Computed values

[DFT (r2SCAN)] CaAgAs2 [Pnma]: shear modulus = 21 GPa, tensile modulus = 56 GPa
[DFT (r2SCAN)] (100) ScHfGe4 surface [Amm2]: surface energy = 1.3 J/m²
[r2SCAN+rVV10] Lu4Al2O9 [P21/c]: formation energy from the elements = -3.7 eV/atom
[Meep, on r2SCAN] Sc2Mg3Ag3 [R3m]: wire-grid polarizer extinction ratio at 365 nm = 19.1 dB, transmission of the wire grid at 365 nm = 63 %
[DFT (r2SCAN)] Ti2NbC [C2/m], (001) surface: surface energy = 2.2 J/m²
[r2SCAN+rVV10] ZnIn2SnP4 [I-42m]: lattice thermal conductivity κa at 300 K from r2SCAN BTE calculations = 39.70 W/m-K, κ_lat,b (300 K, BTE, r2SCAN) = 39.70 W/m-K, lattice contribution to the c-axis thermal conductivity at 300 K from Boltzmann transport theory at the r2SCAN level = 39.81 W/m-K, κ-weighted median phonon MFP (r2SCAN, BTE, 300 K) = 469.2 nm, directionally averaged lattice thermal conductivity κl at 300 K for a monoisotopic composition (Peierls–Boltzmann equation, r2SCAN) = 42.28 W/m-K, four-phonon scattering fraction for heat-carrying modes at 300 K from the Boltzmann transport equation with r2SCAN = 21.6 %
[DFT (r2SCAN)] Ba2Mg3F10 [C2/m]: lattice thermal conductivity κa at 300 K from r2SCAN BTE calculations = 1.77 W/m-K, κ_lat,b (300 K, BTE, r2SCAN) = 1.85 W/m-K, lattice contribution to the c-axis thermal conductivity at 300 K from Boltzmann transport theory at the r2SCAN level = 1.43 W/m-K, κ-weighted median phonon MFP (r2SCAN, BTE, 300 K) = 9.8 nm, directionally averaged lattice thermal conductivity κl at 300 K for a monoisotopic composition (Peierls–Boltzmann equation, r2SCAN) = 1.70 W/m-K, four-phonon scattering fraction for heat-carrying modes at 300 K from the Boltzmann transport equation with r2SCAN = 16.0 %
[hybrid DFT (HSE06)] wurtzite-derived Mg2SbN3 [Cmc21]: optical dielectric constant = 4.69, lowest zone-center optical phonon frequency = 142 1/cm, highest Γ-point phonon frequency including LO–TO splitting = 825 1/cm
[HSE06+D3] Bi2GeTe4 [R-3m]: V/N = 30 Å3/atom; vs experiment: volume 29.61 Å³/atom (diffraction)
[r2SCAN+U] RaMn2O(PO4)2 [C2] (remark: without scattering by spins): lattice thermal conductivity along the a axis at 300 K from the Boltzmann transport equation with r2SCAN+U = 4.25 W/m-K, lattice contribution to the thermal conductivity along b at 300 K (Peierls–Boltzmann equation, r2SCAN with a Hubbard U correction) = 2.66 W/m-K, lattice thermal conductivity along the c axis at 300 K (BTE, r2SCAN+U) = 1.33 W/m-K, r2SCAN+U Boltzmann-transport lattice thermal conductivity κl along the highest-κ direction at 300 K = 4.27 W/m-K, orientation-averaged κph at 300 K with all elements monoisotopic (Boltzmann transport, r2SCAN with a Hubbard U correction) = 2.73 W/m-K
[DFT (r2SCAN)] Nb6RhAu [Pm-3]: total magnetic moment per atom = 0.0 Bohr magnetons per atom
[r2SCAN+U] Mn2VO5 [C2/m]: total magnetic moment per atom = 1.1 Bohr magnetons per atom